With r²SCAN, we obtain for Ga7N2P5 (I-4m2) (+2.25% [001] uniaxial strain) a computed bandgap of 0.61 eV.

With r²SCAN+D3(BJ), we obtain for C14N2H6SeS (P1) (at 1.5 GPa) a computed bandgap of 1.52 eV.

Calculations on Ga8N4P2SbAs (Cm) with HSE06 yield a computed bandgap of 0.00 eV.

With LAK, we obtain for Nb5B6 (Cmmm) (-2.4% biaxial strain in the (100) plane) a computed bandgap of 0.00 eV.

With HSE06, we obtain for C6H18F2N2Pd (C2/m) a computed bandgap of 4.34 eV.

With HSE06, we obtain for Ir8Li3ZnGe4 (I4/mmm) a computed bandgap of 0.00 eV.

Calculations on ordered In1.5Al0.5NAs (P3m1) with HSE06 yield a computed bandgap of 0.00 eV.

With revPBE0+SOC, we obtain for C8O4Te2 (Pca21) a computed bandgap of 2.81 eV.

Calculations on SnTaO3 (C2) (under biaxial strain of +0.8% in the (100) plane) with PBEsol yield a computed bandgap of 0.00 eV.

Calculations on Pt3Cu4 (R3m) with HSE12s yield a computed bandgap of 0.00 eV.

With vdW-DF-C09, we obtain for Ga3BN3P (Cm) (lattice parameters set to Al3BN3P values) a computed bandgap of 0.00 eV.

With HSE06, we obtain for Li3AuCl4 (R3m) a computed bandgap of 3.02 eV.

With rev-vdW-DF2, we obtain for Sn3S3Se2Te (P3m1) (+1.6% biaxial strain in the (0001) plane, other dimensions held) a computed bandgap of 0.00 eV.

With PBEsol, we obtain for Ge2Sb2Te3S2 (Cm) (lattice parameters set to Sn2Sb2Te3S2 values) a computed bandgap of 0.00 eV.

With LDA, we obtain for Zn2Al (C2/c) a computed bandgap of 0.00 eV.

Calculations on SrCaNI (R-3m) with PBEsol yield a computed bandgap of 2.06 eV.

Calculations on Cu3AsS4 (I-42m) (under biaxial strain of +2.4% in the (100) plane) with HSE06 (remark: doubtful) yield a computed bandgap of 0.66 eV. In the lab, unstrained Cu3AsS4 (I-42m) shows a band gap of 1.2 eV.

Calculations on CsCl-type strontium monosulfide (at 4.5 GPa) with SOGGA11-X yield a computed bandgap of 4.28 eV. As measured, SrS (Fm-3m) at ambient pressure has a band gap of 4.1 eV.

With HSE06, we obtain for Sr2BaPBi (P4/mmm) a computed bandgap of 0.23 eV.

Calculations on C12H16ZnN2S8 (C2/m) with rVV10 yield a computed bandgap of 1.10 eV.

Calculations on BaSnO2 (Pmmn) with LDA yield a computed bandgap of 1.35 eV.

Calculations on Ni3AuCu2Bi2 (Amm2) with r²SCAN yield a computed bandgap of 0.00 eV.

Calculations on Y4Zn3Ga (R-3m) (at 2 GPa) with PBEsol yield a computed bandgap of 0.00 eV.

Calculations on Ga2TeSe2 (P1) (under biaxial strain of +2.4% in the (001) plane, other dimensions fixed) with GLLB-SC yield a computed bandgap of 2.04 eV.